DFT results

compound	symmetry	case	theory	remark	formation energy [eV/atom]	experimental value
Bi$_{2}$Te$_{3}$	-	nanosheet	r²SCAN	doubtful: it includes the strain energy of another functional's geometry	-0.2	-
trigonal Ge$_{2}$SbInTe$_{5}$	No. 156	-	PBE	doubtful: it includes the strain energy of another functional's geometry	-0.1	-
In4GaAl2P7	R3m	-	LDA	doubtful: it includes the strain energy of another functional's geometry	-0.3	-
tetragonal LaYAl$_{2}$O$_{6}$	No. 123	-	PBE	doubtful: it includes the strain energy of another functional's geometry	-3.2	-
hexagonal NaCuSn	No. 194	-	PBE	-	0.0	-
tetragonal ScHf$_{2}$TaO$_{8}$	No. 82	-	SCAN	doubtful: it includes the strain energy of another functional's geometry	-3.7	-
HfTiO4	R-3m	-	PBEsol	-	-3.3	HfTiO4 (orthorhombic alpha-PbO2 type, disordered, Pbcn): formation enthalpy -3.513 eV/atom (powder, 298 K, oxide-melt solution calorimetry with tabulated oxide enthalpies)
tetragonal RbTi$_{2}$CP	No. 99	-	r²SCAN+SOC	doubtful: it includes the strain energy of another functional's geometry	-0.6	-
monoclinic Nb$_{2}$O$_{5}$	No. 10	-	r²SCAN	-	-2.9	formation enthalpy -454 kcal/mol, or -2.812 eV/atom (high-temperature form, 298 K)
BaAl2HfO6	R32	-	PBEsol	-	-3.0	-
tetragonal PbCaTa$_{2}$O$_{6}$	No. 121	-	MACE-MPA-0 (machine-learned potential)	-	-2.6	-
Bi2TiAlO6	P4/mmm	-	WC	doubtful: it includes the strain energy of another functional's geometry	-2.1	-
hexagonal Ta$_{2}$NbC$_{3}$	No. 190	-	PBE	doubtful: it includes the strain energy of another functional's geometry	-0.1	-
hexagonal Ti$_{4}$InAlC$_{2}$	No. 187	-	PBEsol	-	-0.8	-
trigonal GeGa$_{4}$Te$_{7}$	No. 164	-	optB88-vdW	doubtful: it includes the strain energy of another functional's geometry	-0.2	-
monoclinic H$_{4}$MnO$_{2}$BrCl	No. 8	-	PBE	-	-1.0	-